DFT results

HSEsol run on SrIF (P4/nmm) finished: total magnetic moment per atom = 0.00 μ_B/atom
r2SCAN+U run on divanadium pentoxide (V₂O₅) (I4₁, #80) finished: density ρ = 1.85 g cm⁻³, E_compound − E_competing phases = 58 meV per atom [observed: V2O5 (orthorhombic, Pmmn): density = 3.36 g/cm³]
r2SCAN run on LaCoNi₄ (P6̄m2, #187) finished: total magnetic moment per atom = 0.51 μ_B/atom
r2SCAN run on Ni₂TeO₆ (P3̄1m, #162) finished: formation energy from the elements = -0.96 eV atom⁻¹
an independent-particle absorption spectrum (r2SCAN, shifted to G0W0's gap) run on hexagonal perovskite Ba₅Ta₄O₁₅, gap: G0W0, wavelength: 589, thickness: 500 finished: theoretical energy of the absorption threshold above the fundamental gap = 0.42 eV, real refractive index (589 nm) = 2.06, birefringence Δn at 589 nm = 0.080
PBE run on Hf₂Ga (I4/mcm, #140) finished: total magnetic moment per atom = 0.00 μ_B/atom
r2SCAN run on Li₂Ba₂BeSi₅O₁₄ (Cc, #9) finished: total magnetic moment per atom = 0.00 μ_B/atom
HSE06 run on RaHgPb (P6₃mc, #186) finished: theoretical band gap = 0.00 eV
r2SCAN+rVV10 run on LiTl₂TaTe₄ (I4̄2m, #121) finished: volume = 32.3 Å3/atom
r2SCAN+rVV10 run on RbMnSe2 (I-4m2) finished: maximum on-site magnetic moment = 3.92 μB, volume magnetization μ0M = 0.42 T, magnitude of the spin polarisation of the Fermi-level density of states = 100 %, lowest energy among non-FM spin configurations, referenced to FM = 24 meV per magnetic atom
r2SCAN+rVV10 run on K3CrS4 (Fmm2) finished: formation energy from the elements = -1.11 eV atom⁻¹
r2SCAN+D4 run on zirconium(II) chloride (ZrCl₂) (Pmmn, #59) finished: density ρ = 3.89 g cm⁻³, E_compound − E_competing phases = 98 meV per atom
PBE run on Mn2IrPt (I4/mmm) finished: volume = 14.0 Å3/atom
r2SCAN run on Nd2Zn4Sb2As3 (R-3m) finished: density ρ = 6.24 g cm⁻³, E_compound − E_competing phases = 20 meV per atom, D(EF) = 0.19 per eV per atom
r2SCAN run on Na₂Co₂Si₂O₇ (C2, #5) finished: total magnetic moment per atom = 0.00 μ_B/atom
r2SCAN+rVV10 run on Cs2HgSnSe4 (I-42m) finished: density ρ = 5.68 g cm⁻³, E_compound − E_competing phases = -1 meV per atom, cohesive energy = 2.97 eV atom⁻¹
r2SCAN run on Li2MnOS (Imma) finished: density ρ = 3.16 g cm⁻³, E_compound − E_competing phases = 20 meV per atom, cohesive energy = 4.09 eV atom⁻¹
r2SCAN+rVV10 run on Ag₃Hg₂In₃Te₈ (P4̄, #81) finished: formation energy from the elements = -0.28 eV atom⁻¹
r2SCAN run on NaLiO (P213) finished: formation energy from the elements = -1.63 eV atom⁻¹
r2SCAN run on triberyllium diphosphide (Be₃P₂) (I4̄2d, #122), no spin finished: G-modulus = 78 GPa, E-modulus = 182 GPa
DD-RSH-CAM with spin-orbit coupling run on thallium monofluoride (TlF) (Pbcm, #57) finished: theoretical DD-RSH-CAM minimum direct gap minus fundamental gap = 0.52 eV
PBE run on silver sulfoiodide (Ag₃SI) (R3, #146) finished: volume = 24.1 Å3/atom [observed: volume = 23.27 Å³/atom (diffraction)]
r2SCAN+U run on Sr₂NiRhO₆ (P2₁/c, #14) finished: total magnetic moment per atom = 0.00 μ_B/atom
HSE06 run on strontium dihydroxide (Sr(OH)₂) (Pnma, #62) finished: theoretical min. direct gap = 6.17 eV
HSE06 run on Cs₂HgZnF₆ (Fm3̄m, #225) finished: theoretical min. direct gap = 3.80 eV
r2SCAN run on Co₂In₂Cr₇S₁₆ (R3m, #160) finished: volume = 18.9 Å3/atom
r2SCAN run on NiFeF₆ (P2₁/c, #14) finished: volume = 11.5 Å3/atom
r2SCAN run on ScTaPd2Sn2 (I-42d) finished: density ρ = 9.12 g cm⁻³, E_compound − E_competing phases = -4 meV per atom, cohesive energy = 5.08 eV atom⁻¹
r2SCAN+U run on RbFeSiO₄ (Pna2₁, #33) finished: total magnetic moment per atom = 0.00 μ_B/atom
HSE06 run on rubidium lead trifluoride (RbPbF₃) (P2₁/c, #14) finished: theoretical band gap = 5.29 eV
PBE run on MnSnF6 (R-3) finished: theoretical min. direct gap = 1.19 eV
r2SCAN+U+rVV10 run on chromium(II) orthophosphate (Cr₃(PO₄)₂) (C2, #5) finished: theoretical min. direct gap = 2.52 eV